DFT results

Crystal, Space group, Case, Theory, Remark, Result, measured
tetragonal Fr2K2OI2, #139, -, r2SCAN, -, static εr 6.7, -
LaY2Cd, P4/mmm, -, LDA, -, cell volume per atom 27.4 A^3/atom, -
cubic ScHfRuNi, #216, -, SOGGA, -, ΔHf -0.55 eV per atom, -
tetragonal PtAlSi, #129, in the PtGaSi lattice, PBEsol, -, "density of states within about 0.2 eV of the Fermi energy 0.360 states/eV per atom; isotropically averaged Drude plasma energy 6.363 eV; ab-plane unscreened plasma frequency 6.774 eV; ħω_p,c 5.450 eV; direction-averaged resistivity scaling figure of merit (ρ0λ) 11.03 10⁻¹⁶ Ω m²; bulk resistivity × MFP, basal plane 9.646 10⁻¹⁶ Ω m²", -
cubic NiAgGaAl, #216, -, optB88-vdW, -, ΔHf -0.12 eV per atom, -
rhombohedral LaZrAs2, #166, -, r2SCAN, -, "bulk resistivity × MFP, basal plane 17.06 10⁻¹⁶ Ω m²; ρλ along the c-axis 18.77 10⁻¹⁶ Ω m²", -
tetragonal TiPt3, #139, -, HSE06, -, calculated Eg 0.00 eV, -
cubic BaSrSi, #216, -, LDA, -, ΔHf -0.32 eV per atom, -
KTaO3, Pm-3m, -1.2% uniaxial strain along [001], LDA, -, ⟨ε∞⟩ 5.486; isotropically averaged refractive index n(λ → ∞) 2.342; Δn (ne − no) -0.009, "unstrained KTaO3 (Pm-3m): electronic permittivity 4.3 (single crystal, infrared reflectivity); unstrained KTaO3 (cubic perovskite, Pm-3m): refractive index 2.24 (single crystal, paraelectric phase)"
hexagonal VMo3Ru4, #187, -, vdW-DF-C09, -, calculated Eg 0.00 eV, -
trigonal Pd2Tl3, #164, -0.8% isotropic strain within the (10-10) plane, r2SCAN, -, density of states within about 0.2 eV of the Fermi energy 0.283 states/eV per atom; ΔE vs. the undeformed cell 0.876 meV atom⁻¹; average of the two in-plane principal stresses (tension taken as positive) -0.827 GPa, -
rhombohedral palladium dioxide, #166, in the NiO2 lattice, rVV10, -, minimum optical phonon frequency ω_min at the Γ point (imaginary modes negative) 501.6 1/cm, -
tetragonal MgZn2S3, #119, pressure: 1 GPa, HSE06, -, calculated Eg 3.74 eV, -
Li2In2TeSe3, C2, -, SCAN+rVV10, -, harmonic mean of the directional hole effective masses 0.455 m0, -
orthorhombic Mg5OSe4, #71, -, MACE-MPA-0 (machine-learned potential), -, ΔHf -1.36 eV per atom, -
orthorhombic Mg3SSe2, #71, pressure: 2.5 GPa, HSE06, -, calculated lowest direct bandgap 2.979 eV, -
tetragonal LiBiF4, #141, -, PBEsol, -, ΔHf -2.54 eV per atom, -
tetragonal Ti3Pd5, #123, -0.8% isotropic strain within the (110) plane, PET-MAD-S 1.6 (machine-learned potential), -, cell volume per atom 15.3 A^3/atom, -
Y6Sb3Te2Se, C2/m, -, LAK, doubtful: it includes the strain energy of another functional's geometry, ΔHf -1.37 eV per atom, -
tetragonal Y3RhZn2, #123, -, PBEsol, -, ρλ along the c-axis 22.11 10⁻¹⁶ Ω m², -
monoclinic CaSn4Se3S2, #8, -, r2SCAN, -, density 5.128 g/cm³; mean NN distance 2.823 Å; unit-cell parameter a 13.29 Å; b lattice parameter 5.930 Å; length of lattice vector c 9.432 Å; lattice angle β of the conventional cell 134.7 degrees, -
tetragonal C2HgN2, #122, pressure: 2 GPa, HSE06+D3(BJ), -, calculated lowest direct bandgap 6.181 eV, -
tetragonal FeNi2HgN, #123, -, PBEsol, -, cell volume per atom 11.2 A^3/atom, -
monoclinic FeCo2In3Ga, #12, -, PBEsol, doubtful, "FeCo2In4–FeCo2Ga4 mixing energy (I4/mmm endmembers as reference) 47.73 meV atom⁻¹; Voigt-Reuss-Hill Poisson ratio ν_VRH 0.267; speed of sound (longitudinal, polycrystalline) 4.794 km/s; transverse acoustic velocity vT in polycrystalline form 2.701 km/s; elastic Debye temperature θD 357.0 K", -
orthorhombic MnFeB2, #38, -, PBEsol+SOC, -, density of states within about 0.2 eV of the Fermi energy 0.578 states/eV per atom; maximum atom-resolved spin moment 1.962 Bohr magnetons; magnitude of the largest atomic orbital magnetic moment 0.026 Bohr magnetons, -
hexagonal CsBrF2, #194, -, LDA, -, c44 -1.44 GPa, -
tetragonal Ag2AlBSe4, #82, -, PET-OMAD-S (machine-learned potential), -, ΔHf -0.31 eV per atom, -
trigonal Mo4W5, #164, shear strain of +4.5% between the [1-100] and [0001] directions, optB88-vdW, doubtful, ΔE vs. the undeformed cell 14.92 meV atom⁻¹, -
rhombohedral ZnCd4S2Se3, #160, +2% isotropic strain within the (0001) plane, Stillinger-Weber (force field), -, cell volume per atom 26.1 A^3/atom, -
monoclinic Co2SbAsS2, #4, under uniaxial strain of +1% in the [001] direction, r2SCAN, -, minimum optical phonon frequency ω_min at the Γ point (imaginary modes negative) 128.1 1/cm, -
MgNiTh2N4, Pmm2, -, HSE12s, doubtful, calculated lowest direct bandgap 1.736 eV, -
ScGe, Cmcm, -, HSE06, without LO-TO splitting, maximum zone-center phonon frequency (no LO-TO splitting) 271 1/cm, -